DFT results

Al2InN6Sc3 [P3m1], P = 8 GPa by DFT-PBE => calculated smallest direct gap 1.359 eV
CuS2Sc [P3m1], P = 1.5 GPa by DFT-PBE => calculated smallest direct gap 1.516 eV [expt.: CuS2Sc (P3m1) at ambient pressure: smallest direct gap 2.3 eV (optical absorption)]
ordered Ge0.5Si0.5O2 [C2] by HSE06@PBE => calculated smallest direct gap 6.101 eV
berlinite aluminium orthophosphate [P3_121] by HSE06@PBE => calculated smallest direct gap 7.532 eV
AgCuO6Ta2 [R32] by GW (G0W0@PBE) => calculated smallest direct gap 1.523 eV
O6SW [P42_12] by DFT-PBE => calculated smallest direct gap 0.584 eV
cubic barium zirconium oxide [Pm-3m] by DFT-PBEsol => calculated smallest direct gap 3.316 eV [expt.: smallest direct gap 4.89 eV (cubic perovskite, UV-visible transmittance)]
Ga2AlN3 [I-4m2] by PBEsol0 => calculated smallest direct gap 4.211 eV [expt.: Ga2AlN3 (alloy, P63mc): band gap 4.09 eV (film, photoluminescence peak)]
BaO6PbZr2 [Amm2] by DFT-PBEsol => calculated smallest direct gap 3.763 eV
MoS2Te2W, sheet by HSE06@PBE => calculated smallest direct gap 1.683 eV
InO3Sc [R32], (0001) biaxial strain, ε = +2% by PBE0 => calculated smallest direct gap 5.092 eV
ScInTiSiO7 [P1], on the lattice of ScInGeSiO7 by DFT-HSE06 => calculated smallest direct gap 5.268 eV